Computed values

Compound; Symmetry; Case; Theory; Remark; Result; observed
Zr3SnS8; P-3m1; -; r²SCAN+rVV10; -; atomic volume 23.0 Å3/atom; -
MgCu2O3; Pmmn; -; DFT (PBE); -; "lattice parameter a 4.071 angstrom; b lattice parameter 9.492 angstrom; cell length c 3.241 angstrom; calculated density 5.287 g/cm^3; mean distance to the closest neighbouring atom 1.945 angstrom; smallest interatomic separation 1.908 angstrom"; a = 4, b = 9.35, c = 3.19 Å (diffraction, on the paper's own axes)
Al3Ni2Co(100) surface; Cmmm; film thickness 6.1 Å; PET-OMat-S (machine-learned potential); -; surface energy 1.63 J/m²; -
chalcopyrite GaAgSe2(110) surface; -; film thickness 8.4 Å; HSE06@PBE; -; valence band maximum below the vacuum level 6.40 eV; -
rock salt ZrC(001) surface; -; film thickness 7.1 Å; r2SCAN meta-GGA; -; electron work function 3.78 eV; ZrC (Fm-3m): work function 3.8 eV
6H-ZnS; -; -; SevenNet-0 (machine-learned potential); -; atomic volume 20.3 Å3/atom; ZnS (10-layer polytype, P63mc): volume 19.76 Å³/atom (diffraction)
Ta2F; Fmmm; neutral F interstitial, 36-atom cell, Ta-rich; WC; doubtful: it includes the strain energy of another functional's geometry; formation enthalpy -0.99 eV; -
TiZrBa2O6; Fm-3m; Pb atom occupying a Ba lattice site, 1 in every 8 substituted; DFT (PBEsol); -; "theoretical largest spacing between adjacent energy levels near the Fermi level 2.278 eV; theoretical energy gap between occupied and unoccupied states 2.278 eV"; undoped TiZrBa2O6 (alloy, Pm-3m): band gap 3.3 eV (diffuse reflectance)
Sn2CuAuNi4; R-3m; -; DFT (PBE); -; DOS within ~0.4 eV of E_F 0.505 states/eV per atom; -
GaScAlYN4; Cm; -; DFT (PBEsol); -; formation energy per atom -1.20 eV/atom; -
AlInGa2O6; R3; -; PBE+D3(BJ); -; theoretical electronic band gap 2.42 eV; -
BiTlSeTe; R3m; -; DFT (PBEsol); without LO-TO splitting; ω_max(Γ) 124 cm⁻¹; -
Sb4S3Te3; Cm; -; DFT (PBEsol); -; "lattice parameter a 18.03 angstrom; b lattice parameter 4.145 angstrom; cell length c 7.464 angstrom; calculated density 5.823 g/cm^3; mean distance to the closest neighbouring atom 2.668 angstrom; interaxial angle β in the conventional cell 99.06 deg"; -
WTaS4; P-3m1; neutral S antisite on the W site, supercell of 36 atoms; LAK; doubtful; DOS within ~0.4 eV of E_F 0.397 states/eV per atom; -
SnTi3; Pm-3m; neutral Ti antisite on the Sn site, 32-atom cell, Sn-rich growth conditions; r2SCAN meta-GGA; -; formation enthalpy 1.64 eV; -
Ga2Al2In4S3Se5; Pm; -; PBE+D3(BJ); -; "average distance from Ga to its 4 nearest neighbors 2.514 angstrom; average distance from Al to its 4 nearest neighbors 2.439 angstrom"; -